First-principles data

Crystal & Space group & System & Theory & Remark & Formation energy [eV/atom] & experiment \\
\hline
orthorhombic Ca$_{2}$LaMn$_{2}$O$_{7}$ & Cmcm & - & DFT (r2SCAN) & - & -2.90 & - \\
Cu$_{2}$ZnSi$_{0.667}$Ge$_{0.333}$Te$_{4}$ & I$\bar{4}$2m & randomly mixed alloy & r²SCAN+rVV10 & - & -0.20 & - \\
MoWB & I4/mcm & random alloy & DFT (r2SCAN) & The cell didn't keep the structure that is given, since the atoms of one kind of site moved 0.17 Å together, so its values are those of a distorted form & -0.30 & - \\
Ca$_{x}$Sc$_{1-x}$Cu$_{2}$Si$_{2}$ (x = 0.75) & I4/mmm & randomly mixed alloy & DFT (r2SCAN) & - & -0.45 & - \\
hexagonal CrNb$_{4}$S$_{8}$ & P6$_{3}$/mmc & - & DFT (r2SCAN) & - & -1.31 & - \\
orthorhombic NbRuSi & Ima2 & - & DFT (r2SCAN) & - & -0.71 & - \\
Nb0.722Ta0.278S3 & P21/m & random alloy & r²SCAN+rVV10 & - & -0.97 & - \\
tetragonal MoO(PO$_{4}$) & P4/n & - & r²SCAN+U+rVV10 & - & -2.24 & - \\
monoclinic MoAs$_{2}$ (molybdenum diarsenide) & C2/m & - & DFT (r2SCAN) & - & -0.27 & - \\
Pt$_{3}$Ge$_{0.25}$Al$_{0.75}$ & I4/mcm & randomly mixed alloy & DFT (r2SCAN) & - & -0.63 & - \\
CuGa$_{x}$B$_{1-x}$S$_{2}$ (x = 0.125) & I$\bar{4}$2d & randomly mixed alloy & DFT (r2SCAN) & - & -0.46 & - \\
monoclinic RbTlInCl$_{3}$ & C2/m & - & r²SCAN+rVV10 & - & -1.46 & - \\
monoclinic Ag$_{2}$CdSiTe$_{3}$S & Cm & - & r²SCAN+rVV10 & - & -0.26 & - \\
CuIn$_{x}$Ga$_{1-x}$Se$_{2}$ (x = 0.375) & I$\bar{4}$2d & randomly mixed alloy & DFT (r2SCAN) & - & -0.56 & - \\
LaCo$_{x}$Ru$_{1-x}$Si (x = 0.5) & P4/nmm & randomly mixed alloy & r²SCAN+rVV10 & - & -0.73 & - \\
orthorhombic Ca$_{5}$Al$_{6}$O$_{14}$ (C5A3) & Cmc2$_{1}$ & - & DFT (r2SCAN) & - & -3.31 & - \\
monoclinic MgZr$_{5}$N$_{6}$ & C2/m & - & DFT (r2SCAN) & - & -1.84 & - \\
Co3In2O8 & C2/m & - & DFT (r2SCAN) & - & -1.47 & - \\
Nb3TeICl6 & P3m1 & - & r²SCAN+rVV10 & - & -1.41 & - \\
tetragonal WO3 & P4/ncc & - & DFT (r2SCAN) & - & -2.31 & WO3 (P21/c): formation enthalpy -842.9 kJ/mol \\
tetragonal Ce$_{2}$Pd$_{2}$Pb & P4/mbm & - & DFT (r2SCAN) & - & -0.84 & - \\
rhombohedral DyMo$_{6}$S$_{8}$ & R$\bar{3}$ & - & DFT (r2SCAN) & - & -1.06 & - \\
tetragonal LiRuCl$_{2}$F$_{4}$ & P$\bar{4}$2$_{1}$m & - & r²SCAN+rVV10 & - & -1.94 & - \\
Sc5SiTe4 & I4/m & - & DFT (r2SCAN) & - & -1.24 & - \\
Sr3CaFe4O12 & Amm2 & - & DFT (r2SCAN) & - & -2.27 & - \\
La$_{x}$Sr$_{1-x}$Pd$_{2}$Ge$_{2}$ (x = 0.75) & I4/mmm & randomly mixed alloy & DFT (r2SCAN) & - & -0.84 & - \\
SrPdP & P63/mmc & - & DFT (r2SCAN) & - & -1.12 & - \\
Mo$_{x}$W$_{1-x}$Se$_{2}$ (x = 0.743) & R3m & randomly mixed alloy & r²SCAN+rVV10 & - & -0.72 & - \\
Y8C3N & R-3m & - & r²SCAN+rVV10 & - & -0.65 & - \\
monoclinic Bi$_{4}$As$_{3}$S & Pm & - & r²SCAN+rVV10 & - & -0.06 & - \\
Pb$_{x}$La$_{1-x}$S (x = 0.5) & Fm$\bar{3}$m & randomly mixed alloy & r²SCAN+rVV10 & - & -1.51 & - \\
triclinic AlPSe$_{3}$S & P1 & - & r²SCAN+rVV10 & - & -0.52 & - \\